Simulation summary

Na₃LiMo₂O₈ [C2/c] was studied in DFT (r2SCAN), where its net spin moment equals 0.00 Bohr magnetons per atom.
Within our DFT code (PBEsol), GaN: GaN with 3 N removed, in charge state +2, structure 9d70f3 is found to have a ΔE vs. initial structure of -0.37 eV.
Within DFT (r2SCAN), interstitial H in Y2ThCu4 [Immm] is found to have a binding energy of a single interstitial H atom of 0.93 eV, a partial atomic volume of a single added H atom of 0.8 Å3 and a net cell magnetic moment change ΔM for one added H atom of 0.00 μ_B.
Measurements on VCo3 (P6/mmm) find a volume of 11.21 Å³/atom (diffraction). VCo₃ [Pm-3m] was studied in DFT-PBE, where its cell volume per atom equals 10.8 Å³ per atom.
Within r2SCAN+rVV10, Hg3PCl3 [P-3m1] is found to have a lowest zone-center optical phonon frequency of 20 cm^-1 and a highest zone-centre vibrational frequency including the LO shift of 397 cm^-1.
Within r2SCAN+rVV10, the (0 0 1) facet of CsIr₂As₂ [I4/mmm] (another termination) is found to have a surface energy σ of 0.67 J/m2.
Within DFT (r2SCAN), the (0 1 0) facet of Zr₃Ni [Cmcm] (nonmagnetic calculation) is found to have a surface energy σ of 1.61 J/m2.
CoInO₃ [P2₁/m] was studied in r2SCAN+U, where its volumetric mass density equals 6.63 g/cm³ and its energy relative to the most stable decomposition products equals 70 meV atom⁻¹.
Interstitial H in HfCr2Ga4 [I4/mmm] was studied in DFT (r2SCAN), where its binding energy of a single interstitial H atom equals -0.78 eV, its partial atomic volume of a single added H atom equals 4.1 Å3 and its net cell magnetic moment change ΔM for one added H atom equals 0.00 μ_B.
Within hybrid DFT (HSE06), Cs₃YAsO₃(AsO₄) [P3m1] is found to have a calculated minimum vertical gap between the valence and conduction bands of 5.36 eV.
Within DFT (r2SCAN), GaAcO₃ [R-3c] is found to have a net spin moment of 0.00 Bohr magnetons per atom.
Within r2SCAN+rVV10, the (0001) facet of RaBe₂O₃ [R3] is found to have an IP of 2.78 eV.
Within VASP (PBE, initial state), H–Si–NH–Si–OH dimers is found to have an O 1s core-level shift of 0.07 eV and a ΔEB(Si 2p) of the left atom of 0.20 eV.
ThCuAs₂ [P4/nmm] was studied in DFT (r2SCAN), where its volumetric mass density equals 9.15 g/cm³, its energy relative to the most stable decomposition products equals 37 meV atom⁻¹, its cohesive energy of the solid equals 4.80 eV atom⁻¹ and its density of states at the Fermi energy equals 0.27 per eV per atom.
Ca₃Pr₃Mg₄Pd₁₂ [R3m] was studied in DFT (r2SCAN), where its cell volume per atom equals 20.7 Å³ per atom.
Within our DFT code (PBEsol), BN: monolayer hexagonal BN with 2 N removed, structure debe3f is found to have a ΔE vs. initial structure of -1.61 eV.
BaPbGaF₇ [P-1] was studied in DFT (r2SCAN), where its cell volume per atom equals 15.3 Å³ per atom.
The (0001) surface of CaC6 [P63/mmc] was studied in r2SCAN+rVV10, where its surface energy σ equals 0.56 J/m2.
NpAl₂Si₂ [P-3m1] was studied in DFT (r2SCAN), where its formation energy equals -0.34 eV atom⁻¹.
AcCBr [C2/m] was studied in r2SCAN+rVV10, where its layer exfoliation energy equals 12.3 meV/Å².
Li2BaCaH6 [I-42m] was studied in hybrid DFT (HSE06), where its calculated E_gap equals 2.99 eV.
chalcopyrite-type CuPN₂ was studied in hybrid DFT (HSE06), where its calculated E_gap equals 3.33 eV.
InAlSiSe₄ [I222] was studied in DD-RSH-CAM, where its bandgap calculated with the DD-RSH-CAM functional equals 3.37 eV.
inverse perovskite LiSrH₃ was studied in DFT (r2SCAN), where its formation energy equals -0.61 eV atom⁻¹.